Computed values

crystal	space group	system	lab value	functional	remark	total magnetic moment per atom [μ_B/atom]
ordered SrCuCrTe$_{0.5}$S$_{2.5}$	Pm, #6	in the Ba$_2$Cu$_2$Cr$_2$TeS$_5$ lattice	-	DFT (r2SCAN)	-	0.50
VCaF$_5$	Immm, #71	-	-	DFT (r2SCAN)	not the ground state	0.00
1T-chromium ditelluride	-	-	saturation moment per atom = 0.5667 μB	r²SCAN+SOC	-	0.86
Cr$_7$S$_8$	C2/m, #12	in the Cr$_7$Se$_8$ lattice	-	hybrid DFT (HSE06)	-	1.73
TiFe6Ge4Si2	P6/mmm	-1.5% uniaxial strain along [1-100]	-	DFT (r2SCAN)	-	0.00
Co$_2$Rh$_3$V$_3$	Immm, #71	at 12 gigapascals	-	N12	-	0.08
SnMn$_4$C$_2$As	P$\bar{6}$m2, #187	-	-	DFT-PBEsol	not the ground state	0.83
TiKCs$_2$F$_6$	Fm$\bar{3}$m, #225	-	-	MS-PBEl	-	0.10